Calculated properties

MnP-type PdGe (Pnma); OFR2; ΔEf -0.5 eV atom⁻¹
WCl4 (C2/m); r²SCAN; ΔEf -1.0 eV atom⁻¹; vs measured: formation enthalpy = -443.08 kJ/mol (298 K)
sigma-Ta2Al (P42/mnm); MS2; ΔEf -0.2 eV atom⁻¹; vs measured: formation enthalpy = -34.2 kJ/mol (298 K, Knudsen effusion mass spectrometry)
D-type erbium sesquisulfide; GGA-PBEsol; ΔEf -2.1 eV atom⁻¹
C15 LaPt2, r2SCAN-optimized structure; RPA; ΔEf -1.1 eV atom⁻¹
GdRu2 (P63/mmc); r²SCAN+D4; ΔEf -0.3 eV atom⁻¹; vs measured: formation enthalpy = -0.2249 eV/atom (powder, direct synthesis calorimetry)
δ-aluminum oxide hydroxide (Pmn21); optB88-vdW; ΔEf -2.5 eV atom⁻¹; vs measured: AlO(OH) (boehmite, Cmcm): formation enthalpy = -987.4 kJ/mol, or -2.558 eV/atom (298 K)
ferroelectric sodium nitrite; HSE06+D3; ΔEf -0.9 eV atom⁻¹; vs measured: formation enthalpy = -359 kJ/mol (298 K, tabulated standard enthalpy)
Rb2Cu2TiS4 (P42/mcm); PBE+D3; ΔEf -1.1 eV atom⁻¹
cubic perovskite strontium metagermanate; r²SCAN+D4; ΔEf -2.5 eV atom⁻¹
SrZrO3 (Pnma); r²SCAN; ΔEf -3.6 eV atom⁻¹; vs measured: formation enthalpy = -422.6 kcal/mol (298 K)
gallium(III) arsenide; rev-vdW-DF2; ΔEf -0.3 eV atom⁻¹; vs measured: formation enthalpy = -71 kJ/mol, or -0.368 eV/atom (298 K)